cubic ordered Mg0.5Cd0.5Ag [Fm-3m, #225]
functional: r2SCAN meta-GGA
cell parameter a: 6.640 Å
experimental value: a = 6.639 Å (diffraction)